Computed values

crystal, space group, case, method, remark, result, observed
AlB2-type niobium diboride, -, -, DFT-PBEsol, -, V/N 9 Å³/atom, -
HgGaCl₄ (mercury gallium chloride), No. 2, "ε_[100] = +2.4%, uniaxial", HSE06+D3, -, unit cell dimension a 6.702 Å; cell parameter along the b axis 6.738 Å; unit-cell edge length c 9.399 Å; crystallographic density Dx 3.822 g/cm³; average distance from each atom to its closest neighbor 2.237 Å; shortest center-to-vertex distance in the Hg coordination polyhedron 2.496 Å, -
GeBiSbTe₄, -, ultrathin sheet, GW (G0W0@PBE), -, calculated Eg 0.8 eV, -
Ti8Mn3Ag, P4/mmm, -, DFT-r2SCAN, -, DOS within ~0.4 eV of EF 1.068 states/eV per atom, -
Pb₂SeTe, -, ultrathin sheet, DFT (LDA), doubtful, ionization energy 4.5 eV, -
C₆H₁₈Cr₂N₁₂, No. 148, at a pressure of 1 GPa, DFT-r2SCAN, -, maximum spin magnetic moment on a single atom 2.691 μ_B, -
intermetallic V₅Ga₄, No. 139, biaxially strained by +2.25% in the (001) plane, DFT-PBEsol, -, V/N 14 Å³/atom, -
PbPtO₄ (lead platinum oxide), No. 10, lattice parameters set to SnPtO₄ values, QSGW, -, calculated Eg 2.0 eV, -
auric chloride, No. 14, +2.25% biaxial (001) strain at constant perpendicular cell length, GW (G0W0@r2SCAN), -, energy at which optical absorption first reaches 10 per micrometre 3.636 eV; 589 nm reflectivity 12.71 %; refractive index at 589 nm 2.108; imaginary refractive index (589 nm) 0.000; refractive index at 193 nm 1.449; imaginary refractive index (193 nm) 1.388, -
Pb₂CdO₂I₂, No. 12, -, rVV10, -, harmonic average of the effective mass of holes over crystal directions 1.175 mₑ; polycrystalline shear modulus in the Voigt-Reuss-Hill approximation 15.50 GPa; VRH Young's modulus 40.40 GPa; Poisson's ratio (Voigt–Reuss–Hill average) 0.303, -
intermetallic PdIr₆Sn₄, No. 156, -, DFT-r2SCAN, doubtful: it includes the strain energy of another functional's geometry, ΔHf 0.0 eV atom⁻¹, -
TaRhCoHg, I-4m2, -, DFT-r2SCAN, -, calculated Eg 0.0 eV, -
TaWS₅ (tantalum tungsten sulfide), No. 15, -, GAM, -, DOS within ~0.4 eV of EF 0.512 states/eV per atom, -
Ru3Co4Ga, P4/mmm, -, DFT-PBEsol, -, crystallographic density Dx 10.78 g/cm³; average distance from each atom to its closest neighbor 2.524 Å; unit cell dimension a 3.602 Å; unit-cell edge length c 7.230 Å; average nearest-neighbor distance at the 8-coordinate Ru site 2.533 Å, -
Se2Br, C2/m, -, B1WC, -, calculated min. direct gap 1.615 eV, -
YIr2Si2, P4/nmm, -2.4% uniaxial strain along [001], DFT-PBEsol, -, DOS within ~0.2 eV of EF 0.474 states/eV per atom; E(ε) − E(0) 5.711 meV/atom; uniaxial stress (tension positive) -4.687 GPa, -
PbHg₂ZnTe₄ (lead mercury zinc telluride), No. 160, -, DFT (LDA), -, average electron effective mass 0.11 mₑ, -
Mn2SbBi, R-3m, on the lattice of Sc2SbBi, SOGGA, -, calculated Eg 0.0 eV, -
Cu2SnSiP4, I-4, -, PET-OMAD-S (machine-learned potential), -, ΔHf -0.1 eV atom⁻¹, -
CoNiV₂Sb₄ (cobalt nickel vanadium antimonide), No. 164, biaxially strained by +0.75% in the (0001) plane, DFT-PBEsol, -, V/N 18 Å³/atom, -
Zr2Co2Li, Immm, -, DFT-r2SCAN, -, longest Zr–X distance (X = first-shell neighbor) 3.090 Å, -
ditantalum pentoxide, No. 12, "ε_[100] = -1.2%, uniaxial", DFT-HSE06, -, calculated Eg 4.6 eV, unstrained Ta2O5 (phase not stated): band gap 4.2 eV (300 K)
LiLuO₂ (lithium lutetium oxide), No. 141, +1.5% biaxial (110) strain at constant perpendicular cell length, AM05, -, calculated min. direct gap 3.905 eV, -
intermetallic MgSnBi₂, No. 122, at a pressure of 3 GPa, DFT-r2SCAN, -, V/N 35 Å³/atom, -
orthorhombic InS, Pnnm, -, DFT-PBEsol, -, unit cell dimension a 4.386 Å; cell parameter along the b axis 10.67 Å; unit-cell edge length c 3.949 Å; crystallographic density Dx 5.276 g/cm³; average distance from each atom to its closest neighbor 2.516 Å, "a = 4.443, b = 10.642, c = 3.94 Å (diffraction, on the paper's own axes), density 5.18 g/cm³"
intermetallic WIr₂Co, No. 40, -, PBEsol+DMFT, -, largest paramagnetic-state d-shell local moment at long times 0.326 μ_B; largest unscreened (instantaneous) d-shell local moment 1.504 μ_B; m*/m_band 1.339, -
LiAgPbN₂ (lithium silver lead nitride), No. 115, -, SevenNet-l3i5 (machine-learned potential), without LO-TO splitting, highest Γ-point phonon frequency 499 cm-1, -
Ag₂Te₃ (silver telluride), No. 71, -, DFT-PBEsol, -, V/N 28 Å³/atom, -
chalcopyrite silver aluminium diselenide, -, "ε_[110] = +0.8%, uniaxial", DFT-r2SCAN, -, V/N 25 Å³/atom, unstrained AgAlSe2 (I-42d): volume 23.83 Å³/atom (diffraction)
intermetallic CoCu₆, No. 148, -, EAM (force field), -, K0 133 GPa, -
MgCdBe₂Te₄ (magnesium cadmium beryllium telluride), No. 156, -, r2SCANh, -, V/N 28 Å³/atom, -
Ba₄Ga₆O₁₂S, No. 217, -, DD-r2SCANH, -, calculated min. direct gap 4.771 eV; median optical transition energy 11.75 eV, -